formula, symmetry, case, method, remark, result, experimental value
CrAu3, Pm-3m, "(111) surface, 7.0 Å film", PBEsol, -, net spin moment 1.11 μB/atom, -
trigonal AlYO₃, P3m1, -, SevenNet-0 (machine-learned potential), -, cell volume per atom 12.8 Å³ per atom, AlYO3 (P63/mmc): volume 12.34 Å³/atom (diffraction)
tetragonal Al₂PN, P4̄m2, -, PBEsol, -, ΘD (elastic) 627.1 K, -
orthorhombic Cs₂SnBr₂I₄ (110), Imm2, d_slab = 20.6 Å, PBE, -, E_vac − E_VBM 5.77 eV, -
trigonal MnFeCo, P3m1, -, LDA, -, cell volume per atom 9.7 Å³ per atom, -
Co (cobalt), -, "(0001)-cut slab, ca. 14 Å thick, outermost cobalt exchanged for silver", r2SCAN, -, DOS within ~0.2 eV of EF 0.687 states/eV per atom; spin polarisation near the Fermi level -64.61 %; largest local spin magnetic moment μ_spin 1.935 μB, -
WAsBr, -, "P substituting for As in a sheet, under +2% of biaxial strain in its plane, 1 in 12", LDA, -, calculated maximum gap around the Fermi energy 0.703 eV; calculated HOMO-LUMO energy gap ΔEHL 0.703 eV, -
tetragonal NbP (niobium phosphide), I4₁md, "(110)-oriented surface, d_slab = 4.7 Å", PET-MAD-S 1.6 (machine-learned potential), -, surface energy 2.10 J/m^2, -
trigonal HfSSe, P3m1, "two-dimensional crystal, 3-layer-thick film", PBE0@PBE, "doubtful: the k-mesh, or the interpolation on it, may be too coarse", "calculated direct gap Eg,dir 3.179 eV", -
tetragonal Na₂Zn₂O₃, P4₃2₁2, "nitrogen atom occupying an oxygen lattice site (4-fold site), 1-in-12 replacement", HSE06@PBE, -, calculated maximum gap around the Fermi energy 2.076 eV; calculated HOMO-LUMO energy gap ΔEHL 2.076 eV; net magnetic moment of the simulation cell (spin only) 1 μB, -
trigonal ordered Si₀.₅Ge₀.₅, P3̄m1, "neutral copper at an interstitial site, Si-rich environment, 36 atoms per supercell", PBE, doubtful, E_form 1.34 eV, -
rock-salt tin(II) telluride, Fm3̄m, -, PBE, -, formation energy per atom -0.29 eV per atom, formation enthalpy -15.04 kcal/mol
trigonal LiCuClBr (112̄0), P3m1, d_slab = 7.8 Å, PBEsol, -, average nearest-neighbor distance 2.296 Å; film thickness (nucleus to nucleus) 6.322 Å; shortest interatomic distance 2.219 Å, -
cubic ordered Hf₀.₇₅Ti₀.₂₅N, Pm3̄m, "zirconium atom occupying a titanium lattice site, 1-in-4 replacement", AM05, -, DOS within ~0.4 eV of EF 0.352 states/eV per atom, -
MnNiP, Pnma, -, PBE, -, calculated band gap 0.00 eV, -
cubic ordered Cs₀.₂₅K₀.₇₅I₀.₂₅Br₀.₇₅, Pm3̄m, -, PBE0, -, calculated maximum gap around the Fermi energy 5.923 eV; calculated HOMO-LUMO energy gap ΔEHL 5.923 eV, -
monoclinic ordered In₀.₈Ga₀.₂P₀.₄Sb₀.₆, Cm, "neutral phosphorus vacancy (next to 4 In), cell size N_atoms = 30", PBE, -, mean outward displacement of first-shell atoms from the defect site -0.122 Å; largest displacement magnitude among host-lattice atoms 0.608 Å, -
tetragonal NbO₂ (niobium dioxide), I4₁/a, "vanadium atom occupying a niobium lattice site, 1-in-8 replacement", PBE, -, a-axis lattice constant 9.693 Å; cell length c 6.031 Å; average distance from the dopant site to its 6 nearest neighbors 2.064 Å; lattice volume change on a per-atom basis -0.607 %, -
rhombohedral NiZnSe₂ (112̄0), R3̄m, d_slab = 5.4 Å, r2SCAN, -, work function 4.77 eV, -
tetragonal WIrO₄ (100), P4̄2₁m, d_slab = 4.6 Å, LDA, doubtful: it includes the strain energy of another functional's geometry, surface energy 1.73 J/m^2, -
tetragonal SiS2, I-42d, "(110) surface, 9.7 Å film", PET-MAD-S 1.6 (machine-learned potential), -, surface energy 0.66 J/m^2, -
ThGeO4, I41/amd, -, r2SCAN, -, formation energy per atom -3.02 eV per atom, -
monoclinic GeSiN₂O, Cm, -, MACE-MPA-0 (machine-learned potential), -, cell volume per atom 13.1 Å³ per atom, -
tetragonal zirconium dioxide, -, -, PBEsol, -, a-axis lattice constant 3.576 Å; cell length c 5.165 Å, "a = 5.11 Å (tetragonal, face-centred fluorite-type cell)"
NiAs-type chromium monotelluride, P6₃/mmc, -, PET-OMat-S (machine-learned potential), -, cell volume per atom 23.3 Å³ per atom, volume 21.31 Å³/atom (diffraction)
trigonal TiPt₃SSe₇, P3m1, "neutral selenium vacancy (site 4 of 7), cell size N_atoms = 36", PBE+D3(BJ), doubtful, DOS within ~0.4 eV of EF 0.330 states/eV per atom, -
monoclinic PbGe₂SiO₈, C2, "nitrogen atom occupying an oxygen lattice site (site 4 of 4), 12.5% N-doped", HSE06@PBE, doubtful, calculated maximum gap around the Fermi energy 2.737 eV, -
RbC8, P6/mmm, -, LDA, -, formation energy per atom -0.04 eV per atom, "RbC8 (Fddd): formation enthalpy -47.8 kJ/mol, or -0.055 eV/atom"
cubic Laves phase NbCr₂, -, "tungsten atom occupying a chromium lattice site, 1-in-16 replacement", PBEsol, -, a-axis lattice constant 6.908 Å; average distance from the dopant site to its 6 nearest neighbors 2.510 Å; lattice volume change on a per-atom basis 1.693 %, -
Sr2LaFeO6, R-3, "Ba substituting for Sr, 1 in 6", WC, -, net magnetic moment of the simulation cell (spin only) 9 μB; largest local spin magnetic moment μ_spin 2.443 μB, -
YTeF, P4/nmm, "(100) surface, 6.1 Å film", PBE0@PBE, -, electron affinity 2.06 eV, -
Ga6AsP3Sb2, P1, -, PBEsol+D3, -, formation energy per atom -0.26 eV per atom, -